Experimentally, unstrained SiC (3C, F-43m) has a hole mass of 0.45 m_e. With GFN1-xTB (tight binding), we obtain for zinc-blende SiC (+2% uniaxial strain along [110], other dimensions held) a harmonic mean of the directional hole effective masses of 0.729 mₑ, a strain energy of 5.638 meV per atom and an applied uniaxial stress (σ > 0 for tension) of 7.899 GPa.
With GGA-PBE, we obtain for D022-TiGa3 a mean density of states in a window of roughly ±0.2 eV centred on E_F of 0.356 states/eV per atom and a Fermi velocity averaged over the Fermi surface of 5.553 10⁵ m/s.
Experimentally, LiI (Fm-3m) has a shear modulus of 10.89 GPa (NaCl structure, polycrystal, 298 K, Voigt-Reuss-Hill average of single-crystal constants, from single-crystal elastic constants), a Young's modulus of 27.45 GPa (NaCl structure, polycrystal, 298 K, Voigt-Reuss-Hill average of single-crystal constants, from single-crystal elastic constants), a C11 of 28.5 GPa (300 K), a C12 of 14 GPa (300 K) and a C44 of 13.5 GPa (rock salt, single crystal). With GGA-PBEsol, we obtain for LiI (Fm-3m) a Hill shear modulus of 15.14 GPa, a Hill-averaged Young's modulus of 37.17 GPa, a c11 of 42.85 GPa, a c12 of 12.70 GPa and a c44 of 15.19 GPa.
Calculations on YTiGe (P4/nmm, No. 129) with WC (remark: doubtful: the average over energy may be far from the value at the Fermi level itself, and can even change the other way) yield a mean density of states in a window of roughly ±0.2 eV centred on E_F of 1.061 states/eV per atom.
Experiment gives K2PtCl6 (Fm-3m) a = 9.655 Å (20 K, diffraction) and a density of 3.5 g/cm³. With r²SCAN, we obtain for antifluorite K2PtCl6 (Fm-3m) a unit-cell edge length a of 9.783 Å, a D_calc of 3.447 g/cm^3 and a ⟨d_NN⟩ of 2.581 Å.
Calculations on Mg2NiAgSb2 (P-4m2) with GGA-PBEsol yield a polycrystalline transverse sound velocity of 2.476 km s⁻¹ and a Θ_D (elastic) of 301.7 K.
With GGA-PBE, we obtain for Cs3BrCl2 (P-3m1, No. 164) (remark: doubtful: it includes the strain energy of another functional's geometry) a mixing enthalpy with respect to Pm-3m CsCl and Pm-3m CsBr of 4.934 meV per atom.
Calculations on NaTlO2 (R-3m) with GW (G₀W₀@PBE) yield a calculated band gap of 1.53 eV.
Measurements on MoP (P-6m2) find a highest zone-centre phonon of 409 cm⁻¹ (single crystal, Raman at room temperature). With PET-OMat-S (machine-learned potential), we obtain for MoP (P-6m2) (remark: without LO-TO splitting) an ω_max(Γ) of 402 cm-1.
Calculations on NbAl (I41/amd) with GGA-PBEsol yield an electron-phonon resistivity at 300 K of 24.0 μΩ-cm.
With GGA-PBEsol, we obtain for NaZnSb (P4/nmm) a mean density of states in a window of roughly ±0.2 eV centred on E_F of 0.106 states/eV per atom, a ħω_p (directional average) of 1.773 eV, a basal-plane Drude plasma energy ħω_p of 2.138 eV, a ħω_p,c of 0.542 eV, an orientationally averaged ρλ figure of merit of 83.61 10⁻¹⁶ Ω m² and a basal-plane resistivity scaling figure of merit (ρ_0λ) of 60.20 10⁻¹⁶ Ω m².
Calculations on ordered CaTe0.75Se0.25 (Pm-3m, No. 221) with GGA-PBEsol yield a volume of 29.8 Å³ per atom.
With GGA-PBEsol, we obtain for Ca3Ga3SnGe2H3 (R3, No. 146) (remark: doubtful) a low-frequency dielectric constant of 26.0.
Calculations on Nb3MoN4 (P-6m2, No. 187) with PET-OMat-S (machine-learned potential) yield a ΔE_f of -0.84 eV per atom.
Calculations on BaZn (Pm-3m, No. 221) with DFT-LDA yield a volume of 29.8 Å³ per atom.
With HSE06@PBE, we obtain for SrCaO2 (P4/mmm) a calculated band gap of 5.21 eV.
With GGA-PBEsol, we obtain for CsRb2I3 (P-3m1) a ΔE_f of -1.64 eV per atom.
With optB88-vdW, we obtain for CaC2 (I4/mmm, No. 139) a calculated band gap of 1.35 eV.
As measured, BaSnO3 (Pm-3m) at ambient pressure has a Poisson's ratio of 0.221 (polycrystal, 95% dense, ultrasonic pulse-echo), a longitudinal speed of sound of 6.373 km/s (polycrystal, 95% dense, ultrasonic pulse-echo) and a transverse speed of sound of 3814 m/s (ceramic, 95% dense, ultrasonic pulse-echo). As measured, BaSnO3 (cubic, Pm-3m) at ambient pressure has a Debye temperature of 522 K (ceramic, from elastic constants). Calculations on cubic BaSnO3 (Pm-3m, No. 221) (at 5 GPa) with GGA-PBE yield a VRH Poisson's ratio of 0.247, a polycrystalline longitudinal elastic wave velocity v_l of 6.407 km s⁻¹, a polycrystalline transverse sound velocity of 3.712 km s⁻¹ and a Θ_D (elastic) of 507.8 K.
Calculations on zinc-blende BP (+3% biaxial strain in the (001) plane) with PET-OMat-S (machine-learned potential) yield a strain energy of 21.72 meV per atom and an average in-plane stress (σ_xx + σ_yy)/2 (tensile > 0) of 9.522 GPa.
With r²SCAN, we obtain for Pd2GeSi (P4/mmm) a c44 of -26.30 GPa, a ħω_p (directional average) of 6.778 eV, a basal-plane Drude plasma energy ħω_p of 6.774 eV, a ħω_p,c of 6.785 eV, an orientationally averaged ρλ figure of merit of 8.975 10⁻¹⁶ Ω m² and a basal-plane resistivity scaling figure of merit (ρ_0λ) of 9.159 10⁻¹⁶ Ω m².
Experiment gives Cu (Fm-3m) a volume of 11.58 Å³/atom (diffraction). With r²SCAN, we obtain for fcc Cu a volume of 11.4 Å³ per atom.
Experimentally, CaMg2Bi2 (P-3m1) has a volume of 29.57 Å³/atom (173 K, diffraction). Calculations on CaMg2Bi2 (P-3m1, No. 164) with PET-OMAD-S (machine-learned potential) yield a volume of 29.4 Å³ per atom.
Measurements on PdTe2 (P-3m1) find a plasma energy of 4.5 eV (roughly, in the basal plane, at a low temperature, from the optical conductivity's spectral weight, on a single crystal). Measurements on unstrained PdTe2 (P-3m1) find a plasma energy of 4.5 eV (in the basal plane, 10 K, infrared reflectivity). With GGA-PBEsol, we obtain for CdI2-type PdTe2 (+1.6% biaxial strain in the (0001) plane, other dimensions held) a mean density of states in a window of roughly ±0.2 eV centred on E_F of 0.467 states/eV per atom, a Fermi velocity averaged over the Fermi surface of 6.747 10⁵ m/s, a ħω_p (directional average) of 5.562 eV, a basal-plane Drude plasma energy ħω_p of 5.792 eV, a ħω_p,c of 5.069 eV and an orientationally averaged ρλ figure of merit of 13.06 10⁻¹⁶ Ω m².
Calculations on rock-salt BaSe with DFT-LDA yield a Hill shear modulus of 24.30 GPa, a Hill-averaged Young's modulus of 61.65 GPa, a c11 of 104.9 GPa, a c12 of 14.16 GPa, a c44 of 15.57 GPa and a VRH Poisson's ratio of 0.269.
With DFT-LDA, we obtain for magnesite (MgCO3) (+0.8% biaxial strain in the (10-10) plane) a calculated band gap of 5.02 eV.
Calculations on BeHgS2 (R3m, No. 160) (+2.4% uniaxial strain along [0001]) with PET-OMat-S (machine-learned potential) yield a strain energy of 4.444 meV per atom and an applied uniaxial stress (σ > 0 for tension) of 2.988 GPa.
With GGA-PBEsol, we obtain for ordered Cd0.25Hg0.75S (P-43m, No. 215) a bulk modulus B_0 of 61 GPa.
In experiments on TiAg (P4/nmm), a = 4.11 Å (tP4). Calculations on B11 TiAg (P4/nmm, No. 129) with GGA-PBEsol yield a D_calc of 7.780 g/cm^3, a ⟨d_NN⟩ of 2.822 Å, a unit-cell edge length a of 2.876 Å, a cell parameter along the c axis of 8.039 Å and an average distance from the Ag site to its 12 nearest neighbors of 2.884 Å.
Measurements on MgGeN2 (Pna21) find a band gap of 4.28 eV (film, optical transmittance). With HSE, we obtain for MgGeN2 (P3m1, No. 156) (+1.6% biaxial strain in the (0001) plane) a calculated minimum direct band gap of 1.246 eV.
With MACE-MPA-0 (machine-learned potential), we obtain for WNb3 (P4/mmm) a Hill shear modulus of 28.69 GPa, a Hill-averaged Young's modulus of 82.24 GPa, a c11 of 347.2 GPa, a c12 of 147.5 GPa, a c13 of 136.4 GPa and a c33 of 317.2 GPa.
Calculations on AlB2-type VB2 (at 10 GPa) with GGA-PBE yield a mean density of states in a window of roughly ±0.2 eV centred on E_F of 0.389 states/eV per atom and a Fermi velocity averaged over the Fermi surface of 5.056 10⁵ m/s.